According to LDA, CuAl2-type In2Cu (space group I4/mcm) has a density of states N(E) averaged over approximately E_F ± 0.2 eV of 0.371 states/eV per atom.

At the HSE level, Ag3Sc2InSe6 (space group C2/m) shows a heat of formation of -0.98 eV atom⁻¹.

According to GGA-PBEsol, NaDyS2 (space group R-3m) (+1% biaxial strain in the (11-20) plane) has a lattice parameter c of 19.92 Å, a crystallographic density D_x of 4.641 g/cm^3, an average nearest-neighbor distance of 2.765 Å, a minimum first-shell distance around Dy of 2.718 Å, a maximum first-shell bond length around dysprosium of 2.731 Å and a strain perpendicular to the (11-20) plane of -0.493 %. In the lab, unstrained NaDyS2 (α-NaFeO2 type, R-3m) shows a = 3.978, c = 19.92 Å (X-ray diffraction).

At the GW (G0W0 from r²SCAN) level, wolframite-type scandium niobate shows a theoretical smallest direct gap of 5.312 eV. When it is measured, the band gap is 4.8 eV (monoclinic wolframite-type, powder, UV-vis diffuse reflectance).